Calculated properties

DFT (PBEsol) run on ordered AgGa0.5Al0.5S2 [#82], (001) in-plane biaxial strain of +0.8% finished: lattice parameter a = 5.686 Å, cell parameter along the c axis = 10.34 Å, density ρ = 4.377 g/cm^3, mean nearest-neighbor separation = 2.331 Å, min. Ag–1NN distance = 2.512 Å, longest Ag–X distance (X = first-shell neighbor) = 2.515 Å
PET-OMat-S (machine-learned potential) run on ordered In0.25Ga0.75P0.75Sb0.25 [#25], -1.2% uniaxial deformation along [100] finished: elastic strain energy = 0.834 meV per atom, uniaxial tensile stress (negative in compression) = -0.890 GPa
PET-MAD-S 1.6 (machine-learned potential) run on ordered Ta0.5Nb0.5C [#123] finished: average volume per atom = 11 Å^3/atom
DFT (PBE) run on ScNiO3 [R3], on the lattice of GaNiO3 (remark: doubtful: the cells may be in different spin or electronic states, so their differences needn't come from the stated change) finished: total magnetic moment per atom = 0.1 μB/atom
DFT (PBE) run on Co2Fe3Ni [#65], -0.5% uniaxial deformation along [010] finished: longest Co–X distance (X = first-shell neighbor) = 3.042 Å, mean transverse normal strain = 0.196 %
DFT (r2SCAN) run on HfN4Nb2V [#25] finished: average volume per atom = 10 Å^3/atom
HSE03 run on molybdenum ditelluride (MoTe2), freestanding sheet finished: CBM depth below vacuum = 3.6 eV
DFT (r2SCAN) run on HgI2, sheet finished: CBM depth below vacuum = 4.2 eV
DFT (PBEsol) run on BiCo2In [#4], at 4 GPa (remark: doubtful) finished: D(E) averaged from about 0.2 eV below to about 0.2 eV above EF = 0.696 states/eV per atom
PET-OMat-S (machine-learned potential) run on Ti2Sn [P63/mmc], +0.5% biaxial strain in the (0001) plane finished: average volume per atom = 19 Å^3/atom [measured: unstrained Ti2Sn (P63/mmc): volume 17.81 Å³/atom (diffraction)]
DFT (PBEsol) run on tin carbide (SnC) [#186] finished: average volume per atom = 16 Å^3/atom
DFT (r2SCAN) run on ordered Al0.5Ga0.5N [#166] finished: calculated lowest direct band-gap energy E_dir = 3.522 eV
DFT (PBEsol) run on CSiSnV [#25] (remark: not the ground state; doubtful) finished: density ρ = 5.536 g/cm^3, mean nearest-neighbor separation = 2.101 Å, lattice parameter a = 2.950 Å, lattice parameter b = 3.033 Å, cell parameter along the c axis = 7.033 Å, average distance from the V site to its 4 nearest neighbors = 2.655 Å
RPBE run on BaOPbS [#160], -2% uniaxial deformation along [0001] finished: elastic strain energy = 1.776 meV per atom, uniaxial tensile stress (negative in compression) = -1.105 GPa
rev-vdW-DF2 run on Si3C2Sn [P3m1], at 2 GPa finished: lattice parameter a = 3.064 Å, cell parameter along the c axis = 10.87 Å, density ρ = 4.264 g/cm^3, mean nearest-neighbor separation = 2.020 Å, min. C–1NN distance = 1.877 Å, longest C–X distance (X = first-shell neighbor) = 1.897 Å
DFT (r2SCAN) run on HfN4NbZr2 [#160], +1.5% uniaxial deformation along [0001], cell otherwise fixed finished: D(E) averaged from about 0.2 eV below to about 0.2 eV above EF = 0.356 states/eV per atom, elastic strain energy = 3.285 meV per atom, uniaxial tensile stress (negative in compression) = 6.237 GPa